First-principles data

We ran DFT (LDA) on the neutral V_Na defect (site 2 of 2) in Na3InCl6 (P-31c, no. 163) (40 atoms per supercell) (remark: doubtful: the moment doesn't fit the electron count, so bands are partly filled on this k-mesh) and found that its calculated widest band gap in the vicinity of the Fermi level is 3.621 eV and its calculated ε(lowest unoccupied) − ε(highest occupied) is 0.000 eV.
We ran MACE-MPA-0 (machine-learned potential) on a (010)-oriented surface of Ca2PdCuAl4 (Amm2, no. 38) (film thickness 10.4 Å) and found that its surface energy γ is 1.05 J/m².
We ran DFT-HSE06 on a (10-10)-oriented surface of AuRhO2 (P63/mmc, no. 194) (film thickness 8.0 Å) and found that its calculated minimum direct band gap is 1.089 eV.
As measured, AgGaS2 (I-42d) has a volume of 21.15 Å³/atom (diffraction). We ran DFT-r2SCAN on chalcopyrite AgGaS2 (I-42d) and found that its volume per atom is 21.5 Å³ per atom.
When Pt3RhNi2Al6 (I4mm) is calculated with SevenNet-0 (machine-learned potential), the bulk modulus K is 137 GPa.
We ran DFT-PBEsol on the neutral V_Ga defect (next to 2 As and 2 P) in In2Ga3PAs4 (Cm, no. 8) (30-atom supercell, referenced to the pure elements) (remark: doubtful) and found that its defect formation enthalpy ΔHf is 3.33 eV.
We ran CHGNet 0.3.0 (machine-learned potential) on MoCo4 (C2/m) and found that its volume per atom is 11.5 Å³ per atom.
When a (001)-oriented surface of RuRh4 (I4/m, no. 87) (film thickness 3.8 Å) is calculated with DFT-r2SCAN, the surface energy γ is 2.77 J/m².
We ran DFT-PBEsol on a film with its surfaces parallel to the (110) planes of Hf2Au3 (about 7 Å thick, with copper in place of the outermost gold) and found that its electronic DOS in a window of about ±0.2 eV centered on the Fermi energy is 0.932 states/eV per atom, its spin polarisation in the vicinity of the Fermi level is 7.92 % and its maximum spin magnetic moment on a single atom is 0.153 μB.
When the Ni_Zn defect in VZn3Ga3 (R-3m, no. 166) (on 1 of 12 sublattice sites) is calculated with HISS+SOC, the electronic DOS in a window of about ±0.4 eV centered on the Fermi energy is 0.186 states/eV per atom.
We ran rVV10 on LaPtI (P-3m1, no. 164) and found that its lowest zone-centre optic mode frequency (negative when imaginary) is 44.49 1/cm.
When LaCoRhPt3 (Imma, no. 74) is calculated with DFT-HSE06 (remark: not the ground state), the calculated bandgap energy is 0.00 eV.
When CaCd2SbBr3 (P4/mmm, no. 123) is calculated with DFT-r2SCAN, the crystal density is 4.892 g/cm³, the avg. NN distance rNN is 2.892 angstrom, the lattice parameter a is 5.784 angstrom, the unit cell dimension c is 6.355 angstrom, the Ca–neighbour distance averaged over the 6 closest atoms is 2.987 angstrom and the Cd–neighbour distance averaged over the 6 closest atoms is 2.987 angstrom.
We ran DFT-HSE06 on the Zn_Al defect in In2AlSb3 (Cmc21, no. 36) (on 1 of 4 sublattice sites) (remark: doubtful: it includes the strain energy of another functional's geometry) and found that its energy of substitution is 0.04 eV.
When the (100) surface of CoPSe (Pca21) (11.0 Å film) is calculated with HISS (remark: doubtful: it includes the strain energy of another functional's geometry), the surface energy γ is 1.23 J/m².
When the (100) surface of Zn2SnSiAs4 (I-42m) (8.5 Å film) is calculated with DFT-HSE06, the surface energy γ is 0.81 J/m².
We ran SG4 on Hf3Rh3Ni2B (P-62m, no. 189) and found that its electronic DOS in a window of about ±0.4 eV centered on the Fermi energy is 0.449 states/eV per atom.
We ran vdW-DF3-opt1 on a (100)-oriented surface of TaMo (P4/nmm, no. 129) (film thickness 4.8 Å) (remark: doubtful: it includes the strain energy of another functional's geometry) and found that its surface energy γ is 3.50 J/m².
We ran TM on a film with its surfaces parallel to the (001) planes of Ge3Te4 (roughly 12 angstroms thick) and found that its work function is 4.73 eV.
We ran revTPSS on Ag substituting for Rh (site 2 of 2) in Ir5Rh3 (P4/mmm) (8.33% Ag) and found that its electronic DOS in a window of about ±0.4 eV centered on the Fermi energy is 1.117 states/eV per atom.
We ran DFT-r2SCAN on the Br_S defect (site 2 of 6) in a sheet of W4MoS6Te4 (on 1 of 18 sublattice sites) and found that its lattice parameter a is 3.334 angstrom, its cell length b is 28.81 angstrom, its height difference Δz between the highest and lowest atoms is 4.029 angstrom, its average distance from the dopant site to its 3 nearest neighbors is 2.650 angstrom and its ΔA_atom/A_atom is 0.921 %.
We ran vdW-DF2 on Ba4MgIn (P4/mmm, no. 123) and found that its electronic DOS in a window of about ±0.4 eV centered on the Fermi energy is 1.095 states/eV per atom.
We ran r2SCAN+rVV10 on the Mg_Mo defect in Mo2C (P-31m, no. 162) (on 1 of 18 sublattice sites) and found that its energy of substitution is 0.37 eV.
When the (11-20) surface of Ba3As (R-3m) (6.9 Å film) is calculated with DFT-r2SCAN, the electronic DOS in a window of about ±0.2 eV centered on the Fermi energy is 0.867 states/eV per atom.